| Formula | Space group | System | Method | Magnetic moment per atom [Bohr magnetons per atom] | measured |
|---|---|---|---|---|---|
| PuPt2 | Fd-3m | - | HISS | 1.72 | - |
| ZrFe2In | P4/mmm | - | r2SCAN+SOC | 0.76 | - |
| MnS2 | #164 | - | LDA | 0.75 | - |
| CoMo2Ru3 | P-6m2 | on the lattice of WMo2Ru3 | PBEsol | 0.28 | - |
| cubic BaFeO3 | - | - | r2SCAN+SOC | 0.80 | saturation moment per atom = 0.7 μB (cubic perovskite, powder, in a saturating field, magnetisation) |
| CrO | #131 | -2.4% biaxial (001) strain at constant perpendicular cell length | WC | 0.00 | - |
| Ru2Ge | P63/mmc | - | PBEsol | 0.26 | - |
| RbVBr3 | #194 | - | WC | 0.60 | - |